| compound | space group | system | method | result | lab value |
|---|---|---|---|---|---|
| MgSiO3 post-perovskite | Cmcm | Sc atom occupying a Mg lattice site (Sc_Mg), sublattice concentration 1/6 | LDA | calculated widest gap in the density of states around E_F 4.704 eV; calculated gap between the highest occupied and lowest unoccupied levels 0.000 eV | undoped MgSiO3 (enstatite, Pbca): band gap 8.8 eV (300 K, normal-incidence specular reflectance) |
| thoreaulite (Ta2SnO6) | - | vanadium atom occupying a Ta lattice site, 25% V substitution | r2SCANh | calculated widest gap in the density of states around E_F 1.796 eV; calculated gap between the highest occupied and lowest unoccupied levels 1.796 eV | - |
| tetragonal SrY2F8 | P4/mmm | neutral F vacancy defect (Vac_F), calculated in a cell of 33 atoms | DSH | calculated widest gap in the density of states around E_F 8.213 eV; calculated gap between the highest occupied and lowest unoccupied levels 3.725 eV; net magnetic moment of the simulation cell (spin only) 1 μB; highest spin magnetic moment among all atomic sites 0.053 μB | - |
| rhombohedral GeSb2Te4 | R3m | Ag atom occupying a Sb lattice site (Ag_Sb) (site 2 of 2), sublattice concentration 1/8 | rVV10 | calculated widest gap in the density of states around E_F 0.343 eV; calculated gap between the highest occupied and lowest unoccupied levels 0.000 eV | - |
| ZrTiFe2Ir2Al2 | P-4m2 | - | GW (G₀W₀@r2SCAN) | calculated widest gap in the density of states around E_F 0.917 eV; calculated gap between the highest occupied and lowest unoccupied levels 0.917 eV | - |
| monoclinic InAl7PAs7 | Cm | - | r2SCAN | calculated widest gap in the density of states around E_F 1.716 eV; calculated gap between the highest occupied and lowest unoccupied levels 1.716 eV | - |
| n = 2 Ruddlesden–Popper Sr3Ti2O7 | - | Pb atom occupying a Sr lattice site (Pb_Sr) (12-fold site), sublattice concentration 1/12 | DD-r2SCANH | calculated widest gap in the density of states around E_F 4.087 eV; calculated gap between the highest occupied and lowest unoccupied levels 4.087 eV | undoped Sr3Ti2O7 (layered perovskite, I4/mmm): band gap 3.2 eV |
| tetragonal Ga2Te5 | I4/m | Ni atom occupying a Ga lattice site (Ni_Ga), sublattice concentration 1/8 | PBEsol | calculated widest gap in the density of states around E_F 0.298 eV; calculated gap between the highest occupied and lowest unoccupied levels 0.000 eV | Ga2Te5 (I4/m): smallest direct gap 1.36 eV (film, optical absorption corrected for scattering) |